formula	space group	system	functional	remark	conduction band minimum below the vacuum level [eV]	observed
(11-20)-oriented MgCdZnO3 surface	P3m1	d_slab = 5.0 Å	vdW-DF-C09	-	3.86	-
(001)-oriented PdF2-type magnesium fluoride surface	-	d_slab = 4.9 Å	PBEsol	-	2.51	-
GeSiO4	Pc	(010) surface, 21.4 Å film	WC	-	5.04	-
(010)-oriented In2Ga2PAs3 surface	Cm	d_slab = 6.2 Å	PW91	-	4.62	-
(11-20)-oriented PbSiC2 surface	P3m1	d_slab = 3.4 Å	rSCAN	-	4.27	-
C	Fd-3m	(111) surface, 14.4 Å film, hydrogen-capped	PBE	-	0.81	-
(100)-oriented ordered Sc0.6In0.4N surface	C2/m	d_slab = 9.3 Å	PBEsol	-	3.56	-
(11-20)-oriented Mg3STe2 surface	P3m1	d_slab = 4.4 Å	r2SCAN	-	2.81	-
(110)-oriented β-silicon carbide surface	-	6.2 Å film with H-terminated surfaces	HSE06@PBE	-	2.34	-
antimony selenide	Pnma	two-dimensional structure, 2L	r2SCAN+D3(BJ)	-	4.18	Sb2Se3 (Pnma): electron affinity 4.15 eV
MoSeTe	R3m	sheet, 1 layer	LDA	doubtful	4.20	-
ordered In0.5Ga0.5S	P3m1	two-dimensional structure, 3L	LDA	doubtful	4.70	-
InGa5P6	Cm	(010) surface, 17.5 Å film	HSE06@PBE	-	4.05	-
Sb2SSeTe	R3m	two-dimensional structure, 3L	PBE+D3(BJ)	doubtful	4.50	-
hafnium trisulfide	P2_1/m	two-dimensional structure, 1 ML	optB88-vdW	-	4.92	-
ordered ZrSe0.25S1.75	-	two-dimensional structure	PBE	-	5.29	-
(11-20)-oriented Mg2Zn2S3Se surface	P3m1	d_slab = 5.9 Å	PBE0@PBE	-	2.62	-
AlSb	F-43m	(110) surface, 19.6 Å film	PBE	-	4.20	electron affinity 3.6 eV (single crystal, (110) face, 300 K)
boron nitride	-	point defect Ge_{N} in a sheet, 1 in every 16 substituted	PBEsol	-	4.71	-
(110)-oriented ordered Sc0.5Al0.5N surface	P4/mmm	d_slab = 4.3 Å	SCAN	-	2.22	-
SnS2	Fd-3m	(001) surface, 7.8 Å film	HSE06@PBE	-	4.68	SnS2 (2H polytype, hexagonal layered, P-3m1): electron affinity 4.16 eV (single crystal, (001) face, 300 K, IPES and XPS secondary electron cut-off)
(010)-oriented SnGe4Se2Te3 surface	Cm	d_slab = 6.2 Å	LDA	-	4.43	-
(11-20)-oriented CuPt-ordered In0.5Ga0.5Sb surface	R3m	d_slab = 4.5 Å	PBE	-	3.82	-
(11-20)-oriented Pb3Sn2SSe4 surface	R3m	d_slab = 8.5 Å	HSE06	-	3.29	-
Ba2LaTaO6	C2/m	(010) surface, 12.1 Å film	r2SCAN	-	2.16	-
Ga2InPAs2	I-4m2	(100) surface, 4.0 Å film	PBEsol	-	3.86	-
(110)-oriented PbSn4Te5 surface	I4/mmm	d_slab = 9.7 Å	PBEsol	-	3.94	-
(11-20)-oriented O3-potassium chromium disulfide surface	-	d_slab = 7.2 Å	r2SCAN	-	3.21	-
MoSTe	-	point defect P_{S} in a sheet, P doping level: 8.33%	PBEsol	doubtful	4.24	-
(110)-oriented half-Heusler ZrCoBi surface	-	d_slab = 11.0 Å	r2SCAN	-	3.80	-
(110)-oriented elpasolite Rb2NaCoF6 surface	-	d_slab = 6.1 Å	rSCAN	-	5.35	-
α-cristobalite GeO2	P41212	(100) surface, 9.9 Å film	rSCAN	-	5.16	-